{"formula": "MoPC", "sg": "Pmm2", "xc": "PBE", "volumetric mass density [g/cm³]": 6.120, "average nearest-neighbor distance [Å]": 1.849, "a-axis lattice constant [Å]": 2.815, "unit-cell edge length b [Å]": 5.244, "cell parameter along the c axis [Å]": 5.108, "average Mo-site bond length (2 nearest neighbors) [Å]": 2.234}
{"formula": "Ca4Mn9O17", "sg": "C2", "xc": "PBE+U", "a-axis lattice constant [Å]": 10.70, "unit-cell edge length b [Å]": 6.143, "cell parameter along the c axis [Å]": 11.42, "β angle of the conventional unit cell [deg]": 98.80}
{"formula": "rhombohedral Cu5Mo", "sg": "R-3c, #167", "case": "+3% biaxial strain in the (0001) plane", "xc": "r2SCAN+rVV10", "mean atomic volume [A^3/atom]": 12.6}
{"formula": "hexagonal CoIrMn2Ge2", "sg": "P-6m2, #187", "xc": "PBEsol", "magnetic moment per atom [Bohr magnetons per atom]": 0.98}
{"formula": "MoSi2-type AlAu2", "case": "at 16 GPa", "xc": "SevenNet-0 (machine-learned potential)", "remark": "without LO-TO splitting", "maximum zone-center phonon frequency (no LO-TO splitting) [cm⁻¹]": 232}
{"formula": "TaFe2", "sg": "Fd-3m", "xc": "r2SCAN", "DOS near EF (about ±0.2 eV) [states/eV per atom]": 1.017, "spin polarisation in the vicinity of the Fermi level [%]": 24.14, "maximum local spin moment [μB]": 2.163}
{"formula": "orthorhombic TaZrSi2", "sg": "Pmc2_1, #26", "xc": "vdW-DF-cx", "DOS near EF (about ±0.2 eV) [states/eV per atom]": 0.440}
{"formula": "orthorhombic ZnMgSiO4", "sg": "I2_12_12_1, #24", "case": "+1.5% shear strain between [010] and [100]", "xc": "PBEsol+D3", "remark": "doubtful", "directional harmonic mean hole mass ⟨1/mh*⟩⁻¹ [m_0]": 3.247}
{"formula": "monoclinic Al5Cu3Co", "sg": "P2/m, #10", "case": "at 4 GPa", "xc": "PBEsol", "DOS near EF (about ±0.2 eV) [states/eV per atom]": 0.432, "spin polarisation in the vicinity of the Fermi level [%]": -7.01}
{"formula": "monoclinic FeK4O3", "sg": "C2/m, #12", "xc": "PBE+U", "a-axis lattice constant [Å]": 12.03, "unit-cell edge length b [Å]": 5.060, "cell parameter along the c axis [Å]": 11.84, "β angle of the conventional unit cell [deg]": 93.20}
{"formula": "rhombohedral Sn2CuAgNi4", "sg": "R-3m, #166", "case": "-1.6% biaxial strain in the (0001) plane", "xc": "PBE", "a-axis lattice constant [Å]": 4.232, "cell parameter along the c axis [Å]": 21.52, "volumetric mass density [g/cm³]": 9.602, "average nearest-neighbor distance [Å]": 2.574, "shortest Sn–X distance (X in the first shell) [Å]": 2.563, "longest Sn–X distance (X = first-shell neighbor) [Å]": 3.039}
{"formula": "trigonal Mo3Ti3C2O4", "sg": "P-3m1, #164", "xc": "LDA", "remark": "doubtful: it includes the strain energy of another functional's geometry", "formation energy [eV/atom]": -1.22}
{"formula": "monoclinic Mn2LiNaO4", "sg": "P2, #3", "case": "-3% uniaxial strain along [001]", "xc": "PBE", "directional harmonic mean hole mass ⟨1/mh*⟩⁻¹ [m_0]": 0.952, "maximum local spin moment [μB]": 3.724}
{"formula": "cubic NbTaLi2O6", "sg": "Fm-3m, #225", "xc": "PBEsol", "remark": "doubtful", "electron effective mass m* [m_0]": 0.39}
{"formula": "epsilon-InSe", "sg": "P-6m2", "xc": "r2SCAN+D3(BJ)", "calculated band-gap energy [eV]": 0.74, "measured": "band gap 1.31 eV (4 K, near-band-edge photoluminescence peak)"}
{"formula": "cubic perovskite TaNaO3", "case": "+1% biaxial strain in the (001) plane", "xc": "r2SCAN", "remark": "doubtful", "electron effective mass m* [m_0]": 0.43}